Computed values

NpZrC2 [P4/nmm] by r2SCAN → maximum local magnetic moment 2.58 μB, magnetization 0.00 T, spin polarization ratio at the Fermi energy (absolute value) 0.0 %, ferromagnetic stabilization energy relative to the lowest competing magnetic order -9.6 meV per magnetic atom
CmHfTaO6 [P-1] by r2SCAN → maximum local magnetic moment 6.43 μB, magnetization 0.00 T, ferromagnetic stabilization energy relative to the lowest competing magnetic order -7 meV per magnetic atom
Rb2LiCoF6 [#225] by r2SCAN → maximum local magnetic moment 3.08 μB, magnetization 0.00 T, ferromagnetic stabilization energy relative to the lowest competing magnetic order -2 meV per magnetic atom
CuMnF5 [#2] by r2SCAN → maximum local magnetic moment 3.19 μB, magnetization 0.40 T, ferromagnetic stabilization energy relative to the lowest competing magnetic order -43.8 meV per magnetic atom
LuNpSe4 [#51] by r2SCAN+rVV10 → maximum local magnetic moment 3.40 μB, spin polarization ratio at the Fermi energy (absolute value) 81 %
CeMo2Si2C [#123] by r2SCAN → maximum local magnetic moment 0.70 μB, magnetization 0.00 T, spin polarization ratio at the Fermi energy (absolute value) 0.0 %, ferromagnetic stabilization energy relative to the lowest competing magnetic order -29 meV per magnetic atom
Cs2LiCr3F12 [R-3m] by r2SCAN+U (remark: the magnetic order is undecided) → maximum local magnetic moment 2.37 μB, magnetization 0.39 T, ferromagnetic stabilization energy relative to the lowest competing magnetic order 0.0 meV per magnetic atom
beta-FeB [#62] by r2SCAN → maximum local magnetic moment 2.19 μB, magnetization 0.00 T, spin polarization ratio at the Fermi energy (absolute value) 0.0 %, ferromagnetic stabilization energy relative to the lowest competing magnetic order -11 meV per magnetic atom; vs lab value: ordered moment = 1.1 μB (for Fe, 4 K, magnetisation), saturation moment per atom = 0.56 μB (extrapolated to 0 K)
Cu6NiS7 [#156] by r2SCAN → maximum local magnetic moment 1.05 μB, magnetization 0.00 T, spin polarization ratio at the Fermi energy (absolute value) 0.0 %, ferromagnetic stabilization energy relative to the lowest competing magnetic order -11 meV per magnetic atom
Ba2La2Cu4O9 [#99] by r2SCAN → maximum local magnetic moment 0.73 μB, magnetization 0.00 T, spin polarization ratio at the Fermi energy (absolute value) 0.0 %, ferromagnetic stabilization energy relative to the lowest competing magnetic order -75.2 meV per magnetic atom
Ba2NiFeO6 [#166] by r2SCAN (remark: the magnetic order is undecided) → maximum local magnetic moment 2.34 μB, magnetization 0.37 T, ferromagnetic stabilization energy relative to the lowest competing magnetic order 0.0 meV per magnetic atom
Sr2MnMoO6 [#139] by r2SCAN → maximum local magnetic moment 3.18 μB, magnetization 0.31 T, spin polarization ratio at the Fermi energy (absolute value) 74 %, ferromagnetic stabilization energy relative to the lowest competing magnetic order 59 meV per magnetic atom; vs lab value: Sr2MnMoO6 (P21/c): ordered moment = 4.17 μB (for Mn, 1.8 K, neutron powder diffraction)
RbFeF6 [#148] by r2SCAN+U → maximum local magnetic moment 2.51 μB, magnetization 0.00 T, ferromagnetic stabilization energy relative to the lowest competing magnetic order -1 meV per magnetic atom
Y2FeIr3 [P63/mmc] by r2SCAN → maximum local magnetic moment 3.10 μB, magnetization 0.00 T, spin polarization ratio at the Fermi energy (absolute value) 0.0 %, ferromagnetic stabilization energy relative to the lowest competing magnetic order -56 meV per magnetic atom
V2ReO6 [C2/m] by r2SCAN → maximum local magnetic moment 1.29 μB, magnetization 0.63 T, spin polarization ratio at the Fermi energy (absolute value) 100 %, ferromagnetic stabilization energy relative to the lowest competing magnetic order 47 meV per magnetic atom
LiMnCrO4 [#74] by r2SCAN+U → maximum local magnetic moment 2.67 μB, magnetization 0.00 T, ferromagnetic stabilization energy relative to the lowest competing magnetic order -4 meV per magnetic atom
scheelite-type EuNbO4 by r2SCAN (remark: the magnetic order is undecided) → maximum local magnetic moment 5.97 μB, magnetization 0.91 T, ferromagnetic stabilization energy relative to the lowest competing magnetic order 0.0 meV per magnetic atom
Y2Fe15Ga2 [#166] by r2SCAN → maximum local magnetic moment 2.83 μB, magnetization 1.63 T, spin polarization ratio at the Fermi energy (absolute value) 47 %, ferromagnetic stabilization energy relative to the lowest competing magnetic order 124 meV per magnetic atom
Mn2TiReO6 [#146] by r2SCAN+U → maximum local magnetic moment 4.11 μB, magnetization 0.73 T, ferromagnetic stabilization energy relative to the lowest competing magnetic order -144.1 meV per magnetic atom
Ba3H3O [#162] by r2SCAN+rVV10 → maximum local magnetic moment 0.04 μB, magnetization 0.07 T, spin polarization ratio at the Fermi energy (absolute value) 100 %, ferromagnetic stabilization energy relative to the lowest competing magnetic order 53.3 meV per magnetic atom
Ti2Fe2Co2InSn [#166] by r2SCAN → maximum local magnetic moment 2.12 μB, ferromagnetic stabilization energy relative to the lowest competing magnetic order -59.5 meV per magnetic atom
distorted infinite-layer CaFeO2 by r2SCAN+U → maximum local magnetic moment 3.35 μB, magnetization 0.00 T, ferromagnetic stabilization energy relative to the lowest competing magnetic order -92 meV per magnetic atom
Na2FeO3 [C2/m] by r2SCAN → maximum local magnetic moment 2.96 μB, magnetization 0.00 T, ferromagnetic stabilization energy relative to the lowest competing magnetic order -125.6 meV per magnetic atom
KVO2 [I-42d] by PBE → maximum local magnetic moment 1.42 μB, magnetization 0.36 T, spin polarization ratio at the Fermi energy (absolute value) 100 %, ferromagnetic stabilization energy relative to the lowest competing magnetic order 43.1 meV per magnetic atom